First-principles data

Task: estimate the OFR2 result for Sc8C4Sb2AsP (Imm2).
Answer: calculated band gap 0.00 eV

Q: What does HSE03 give for the (001) cobalt diselenide surface (C2/m) (8.0 Å thick film)?
A: The calculated band gap is 0.00 eV.
In experiments on bulk CoSe2 (Pa-3), the band gap is 0 eV (a metal, no gap).

Task: estimate the BEEF-vdW result for AgTi3S6 (R-3).
Answer: calculated band gap 0.00 eV

Task: estimate the PBEsol result for the (101) AlRu5Ti4 surface (P4/mmm) (8.9 Å thick film).
Answer: calculated band gap 0.00 eV

Q: What does HSE06 give for In5P2Sb3 (Immm)?
A: The calculated band gap is 0.00 eV.

Task: estimate the r2SCAN result for the (110) TlHgYMg surface (F-43m) (10.2 Å thick film).
Answer: calculated band gap 0.00 eV

Q: What does PBEsol+SOC give for the (010) Cu3NiPt surface (Imm2) (3.5 Å thick film)?
A: The calculated band gap is 0.00 eV.

Task: estimate the HISS result for the (001) tin monosulfide surface (P2_12_12_1) (19.4 Å thick film).
Answer: calculated band gap 1.19 eV
As measured, bulk SnS (Pnma) has a band gap of 1.08 eV (300 K, optical absorption).